Calculated properties

Within HSE06, the NbHf<sub>2</sub>C<sub>3</sub> (001) surface (No. 139) (13.6 Å thin film) (remark: doubtful) is found to have a work function of 3.44 eV.

Rb substituting for Ba (site 1 of 2) in 6H-BaRuO3 (P63/mmc) (1 in 6) was studied in r²SCAN, where its density of states within about 0.4 eV of the Fermi level equals 0.651 states/eV per atom.

Within HISS, a Zn substitutional on Cu (Zn<sub>Cu</sub>) in CuIr<sub>2</sub>Ti (No. 123) (site fraction 1/8) is found to have a density of states within about 0.4 eV of the Fermi level of 0.511 states/eV per atom.

Neutral H at an interstitial site (H<sub>i</sub>) in AlScN<sub>2</sub> (No. 10) (cell size N<sub>atoms</sub> = 24) was studied in r2SCAN-L, where its calculated widest gap near the Fermi level equals 1.100 eV and its calculated gap between filled and empty levels equals 0.000 eV.

Within HSE06, Pt<sub>2</sub>TaHfSi<sub>2</sub> (No. 31) is found to have a density of states within about 0.4 eV of the Fermi level of 0.352 states/eV per atom and an energy of mixing from HfPtSi and TaPtSi in the Pnma structure of 12.42 meV/atom.

A Ni substitutional on Al (Ni<sub>Al</sub>) (site 2 of 7) in Al<sub>11</sub>Hf<sub>5</sub> (No. 99) (site fraction 1/22) was studied in HSE06, where its density of states within about 0.4 eV of the Fermi level equals 0.299 states/eV per atom.

A neutral Al vacancy (10-fold site) in Ir2CuAl4 (R-3m) (49-atom cell) was studied in r²SCAN, where its density of states within about 0.4 eV of the Fermi level equals 0.230 states/eV per atom.

the MoO<sub>2</sub> (110) surface (No. 225) (8.7 Å thin film) was studied in PBEsol, where its work function equals 3.85 eV. In experiments on MoO2 (monoclinic distorted rutile, P21/c), the work function is 5.15 eV (VLEED).